Calculations on a Co<sub>Ru</sub> center in ScRuAl<sub>5</sub> (P4/mmm, No. 123) (1 of 4 replaced) with r2SCAN meta-GGA yield a density of states within about 0.4 eV of the Fermi level of 0.340 states/eV per atom.

With optPBE-vdW, we obtain for V₂RuIrRh₈ intermetallic (C2/m) a density of states within about 0.4 eV of the Fermi level of 0.999 states/eV per atom.

With HSE12s, we obtain for a neutral Mg<sub>Al</sub> center in CaMg<sub>8</sub>Al<sub>4</sub> (C2/m, No. 12) (26-site supercell) a density of states within about 0.4 eV of the Fermi level of 0.351 states/eV per atom.

With DFT-LDA, we obtain for a Pt<sub>Au</sub> center (14-fold site) in Ca<sub>3</sub>Au<sub>4</sub>Sn (R-3m, No. 166) (1 of 16 replaced) a density of states within about 0.4 eV of the Fermi level of 0.410 states/eV per atom.

Calculations on A15 V3Si (Pm-3n) with OFR2 yield a density of states within about 0.4 eV of the Fermi level of 1.232 states/eV per atom.

Calculations on Ti3GaN2 (P63/mmc) with DFT-LDA yield a density of states within about 0.4 eV of the Fermi level of 0.490 states/eV per atom.

Calculations on a Ta<sub>La</sub> center in LaAu<sub>5</sub> (P6/mmm, No. 191) (1 of 6 replaced) with r2SCAN+SOC yield a density of states within about 0.4 eV of the Fermi level of 0.487 states/eV per atom.

Calculations on a neutral V<sub>Pt</sub> center (next to 6 Al, 4 Nb and 2 Pt) in NbMoPt<sub>2</sub>Al<sub>4</sub> (Pmm2, No. 25) (32-site supercell) with HSE06 hybrid DFT yield a density of states within about 0.4 eV of the Fermi level of 0.394 states/eV per atom.

With HSEsol, we obtain for iron distannide (FeSn<sub>2</sub>) (Fmmm, No. 69) a density of states within about 0.4 eV of the Fermi level of 0.286 states/eV per atom and a largest spin moment on one atom of 2.836 μB. When FeSn2 (I4/mcm) is measured, the ordered moment is 1.7 μB (for Fe, at 5 K).

With HSE06 hybrid DFT, we obtain for Lu substituting for La (next to 3 As, 2 Bi and 1 Te) in La6BiAs3Te2 (P-1) (1 in 18) a density of states within about 0.4 eV of the Fermi level of 0.310 states/eV per atom.

With DFT (PBEsol), we obtain for γ'-MoC (P63/mmc) a density of states within about 0.4 eV of the Fermi level of 0.398 states/eV per atom.

With DFT (PBEsol), we obtain for a Ge<sub>As</sub> center in Sc<sub>4</sub>Sb<sub>2</sub>AsTe (P2/m, No. 10) (1 of 4 replaced) a density of states within about 0.4 eV of the Fermi level of 0.314 states/eV per atom.

Calculations on a neutral I<sub>Br</sub> center (site 2 of 3) in ordered ZrI<sub>0.5</sub>Br<sub>2.5</sub> (Amm2, No. 38) (32-site supercell) with rVV10 yield a density of states within about 0.4 eV of the Fermi level of 0.630 states/eV per atom.

With HSE06 hybrid DFT, we obtain for a Co<sub>Ga</sub> center in hexagonal Mn<sub>3</sub>Ga (1 of 6 replaced) (remark: not the ground state) a density of states within about 0.4 eV of the Fermi level of 0.376 states/eV per atom, a spin polarisation near the Fermi level of -29.80 %, a net spin moment of the cell of 73.97 μB and a largest spin moment on one atom of 4.125 μB.

With r2SCAN meta-GGA, we obtain for a neutral Hf-on-Bi antisite in Hf3Zr3ZnBi2 (P31m) (27-atom cell) a density of states within about 0.4 eV of the Fermi level of 0.669 states/eV per atom.

Calculations on Li substituting for Cu in MgCuO2 (Cmme) (1 in 8) with r2SCAN meta-GGA yield a density of states within about 0.4 eV of the Fermi level of 0.237 states/eV per atom.

With SOGGA, we obtain for Pd<sub>5</sub>Ag<sub>7</sub>Sn<sub>3</sub>Sb (Pm, No. 6) a density of states within about 0.4 eV of the Fermi level of 0.390 states/eV per atom.

With DFT (PBEsol), we obtain for WTiC<sub>2</sub> (P31m, No. 157) a density of states within about 0.4 eV of the Fermi level of 0.460 states/eV per atom.

With DFT (PBEsol), we obtain for a neutral V<sub>La</sub> center in La<sub>2</sub>Ni<sub>3</sub>P<sub>4</sub> (P-4m2, No. 115) (36-site supercell) a density of states within about 0.4 eV of the Fermi level of 0.481 states/eV per atom.

With DFT (PBEsol), we obtain for G-phase Ti<sub>6</sub>Co<sub>7</sub>Al<sub>16</sub> a density of states within about 0.4 eV of the Fermi level of 0.744 states/eV per atom.

Calculations on the (100) surface of Au (C2/m) (8.9 Å film) with HSE06 hybrid DFT yield a density of states within about 0.4 eV of the Fermi level of 0.276 states/eV per atom.

With r2SCAN meta-GGA, we obtain for a neutral Ge<sub>Al</sub> center in Ca<sub>2</sub>Zn<sub>4</sub>AlGe<sub>3</sub> (P-4m2, No. 115) (40-site supercell) a density of states within about 0.4 eV of the Fermi level of 0.170 states/eV per atom.

Calculations on a neutral missing Ca atom in inverse perovskite Ca₃TlN (supercell of 40 atoms) with DFT-LDA yield a density of states within about 0.4 eV of the Fermi level of 0.690 states/eV per atom.

With mBEEF, we obtain for Nb<sub>2</sub>WS<sub>5</sub>Se (Cm, No. 8) a density of states within about 0.4 eV of the Fermi level of 0.577 states/eV per atom.

With r2SCAN+rVV10, we obtain for a Fe<sub>Pt</sub> center in CaPtIn<sub>5</sub> (P4/mmm, No. 123) (1 of 4 replaced) a density of states within about 0.4 eV of the Fermi level of 0.347 states/eV per atom, a spin polarisation near the Fermi level of -7.12 %, a net spin moment of the cell of 2.223 μB and a largest spin moment on one atom of 2.557 μB.

Calculations on Sr<sub>2</sub>Cu<sub>4</sub>AsSb<sub>3</sub> (P-4m2, No. 115) with BEEF-vdW yield a density of states within about 0.4 eV of the Fermi level of 0.309 states/eV per atom.

Calculations on a Cd<sub>Au</sub> center in L10 AuCu (1 of 16 replaced) with r2SCAN meta-GGA yield a density of states within about 0.4 eV of the Fermi level of 0.272 states/eV per atom.

Calculations on MgCoAs (Pnma, No. 62) with r2SCAN meta-GGA yield a density of states within about 0.4 eV of the Fermi level of 0.581 states/eV per atom.

Calculations on a neutral V<sub>In</sub> center in RuIn<sub>2</sub> (P4/mmm, No. 123) (24-site supercell) with HSE06 hybrid DFT yield a density of states within about 0.4 eV of the Fermi level of 0.398 states/eV per atom.

Calculations on a neutral Nb<sub>Ta</sub> center (site 2 of 2) in Ta<sub>2</sub>Nb<sub>3</sub>VC<sub>3</sub> (P3m1, No. 156) (36-site supercell) with optB88-vdW yield a density of states within about 0.4 eV of the Fermi level of 0.477 states/eV per atom.

Calculations on a neutral Si<sub>Ba</sub> center in trigonal barium disilicide (27-site supercell) with HSE06 hybrid DFT yield a density of states within about 0.4 eV of the Fermi level of 0.220 states/eV per atom.

Calculations on RuCo<sub>2</sub>Al<sub>3</sub> (P4/mmm, No. 123) with vdW-DF-cx yield a density of states within about 0.4 eV of the Fermi level of 0.511 states/eV per atom.